DFT results

YGeNO2 (I212121, orthorhombic) (same cell size and shape as YTiNO2) was studied in HSE06 hybrid DFT, where its calculated band gap equals 1.82 eV.

MnZnSc4Se8 (F-43m, cubic) was studied in PET-OMat-S (machine-learned potential) (remark: without LO-TO splitting), where its highest-frequency Γ mode without LO–TO splitting equals 290 cm-1.

Within r2SCAN meta-GGA, Al2NbVO8 (Pmma, orthorhombic) (-1.2% isotropic strain within the (001) plane) is found to have a calculated min. direct gap of 3.297 eV.

Within r2SCAN meta-GGA, ordered In0.5Sc0.5N (P3m1, trigonal) (remark: doubtful) is found to have a reciprocal of the direction-averaged inverse hole effective mass of 0.297 m₀.

GdAuOS (Cmme, orthorhombic) was studied in mBEEF, where its maximum site-projected spin moment equals 6.824 μ_B.

Cu8Ga (I4/mmm, tetragonal) was studied in AM05, where its density of states within about 0.2 eV of the Fermi energy equals 0.326 states/eV per atom.

Within optB88-vdW, SrGa2As2 (P63/mmc, hexagonal) (same cell size and shape as SrGa2P2) is found to have a density of states within about 0.2 eV of the Fermi energy of 0.006 states/eV per atom.

Within DFT (PBEsol), BeMg2Se2Te (P3m1, trigonal) is found to have a cell volume per atom of 24.9 Å³/atom.

NdIrP (I41md, tetragonal) was studied in PBEsol+SOC, where its net magnetization equals 1.04 μB/atom.

Within rev-vdW-DF2, CrPt3S8 (C2/m) is found to have a density of states within about 0.4 eV of the Fermi energy of 0.278 states/eV per atom, a DOS spin polarization near EF of 30.54 % and a maximum site-projected spin moment of 2.611 μ_B.

C26H26Br2N2S3 (P-1, triclinic) was studied in r²SCAN+D3(BJ), where its calculated band gap equals 1.08 eV.

caesium hexachloroniobate(V) (CsNbCl6) (R-3m, rhombohedral) was studied in HSE06 hybrid DFT, where its density ρ equals 2.671 g/cc, its average nearest-neighbor distance equals 2.553 Å, its lattice constant a equals 7.017 Å, its lattice parameter c equals 19.18 Å and its average Nb-site bond length (6 nearest neighbors) equals 2.351 Å.

Li2NbVSe4 (P-6m2, hexagonal) was studied in DFT (PBEsol), where its cell volume per atom equals 17.0 Å³/atom.

Within DFT-LDA, C2H5N11O2 (P-1, triclinic) (under 4.5 GPa pressure) (remark: doubtful) is found to have an electron band mass of 8.15 m₀.

Within DFT (PBEsol), ordered Al0.5Ga0.5N (P3m1, trigonal) is found to have a lowest zone-center optical phonon frequency (negative if imaginary) of 181.3 cm-1, a mean clamped-ion dielectric constant of 5.127, a direction-averaged n(0) of 2.264 and a birefringence (ne − no) of 0.038. In experiments on Al0.5Ga0.5N (alloy, P63mc), the electronic permittivity is 4.4 (film, in the basal plane, infrared ellipsometry).

Fe3Sn4 (C2/m, monoclinic) (under 4.5 GPa pressure) was studied in PBEsol+DMFT, where its largest long-lived d-shell local moment in the paramagnetic state equals 1.164 μ_B, its largest unscreened (instantaneous) d-shell local moment equals 2.014 μ_B and its quasi-particle mass in units of the bare band mass equals 2.623.

Within DFT-LDA, MgCePt2P2 (P-3m1, trigonal) is found to have a density of states within about 0.2 eV of the Fermi energy of 1.337 states/eV per atom.

Pt4CuZn3 (I4/mmm) was studied in DFT (PBEsol), where its stiffness matrix element C33 equals 230.5 GPa, its stiffness matrix element C44 equals 96.36 GPa, its ν_VRH equals 0.349, its polycrystalline P-wave velocity equals 4.392 km s⁻¹, its polycrystalline transverse sound velocity equals 2.113 km s⁻¹ and its Debye temperature (elastic) equals 295.0 K.

CoPt (R-3m, rhombohedral) (under 10 GPa pressure) was studied in LAK, where its density of states within about 0.2 eV of the Fermi energy equals 0.711 states/eV per atom, its mean carrier speed at the Fermi energy equals 4.779 10⁵ m/s, its DOS spin polarization near EF equals -61.83 % and its maximum site-projected spin moment equals 2.064 μ_B. As measured, CoPt (CuAuI type, P4/mmm) at ambient pressure has an ordered moment of 1.6 μB (for Co, atomically ordered).

Within HSE06 hybrid DFT, NiCdF6 (R-3) (-1% uniaxial strain along [0001]) is found to have a lattice constant a of 5.134 Å, a lattice parameter c of 13.69 Å, a density ρ of 4.546 g/cc, an average nearest-neighbor distance of 1.831 Å, a minimum first-shell distance around F of 1.771 Å and a distance from fluorine to the furthest atom in its first coordination sphere of 1.771 Å.

Ta7Cu6 (R-3m, rhombohedral) was studied in WC, where its density of states within about 0.4 eV of the Fermi energy equals 0.770 states/eV per atom.

LaLu2TaO7 (Cmcm, orthorhombic) (+0.75% isotropic strain within the (001) plane) was studied in r2SCAN meta-GGA, where its lattice constant a equals 7.537 Å, its lattice constant b equals 10.55 Å, its lattice parameter c equals 7.496 Å, its density ρ equals 8.713 g/cc, its average nearest-neighbor distance equals 2.093 Å and its minimum first-shell distance around Ta equals 1.989 Å.

Within DFT-LDA, SrPtNi4 (P-6m2, hexagonal) (remark: doubtful: it includes the strain energy of another functional's geometry) is found to have a ΔEf of -0.11 eV per atom.

Within DFT-LDA, ZnGeIn2O5 (P3m1, trigonal) is found to have an electron band mass of 0.22 m₀.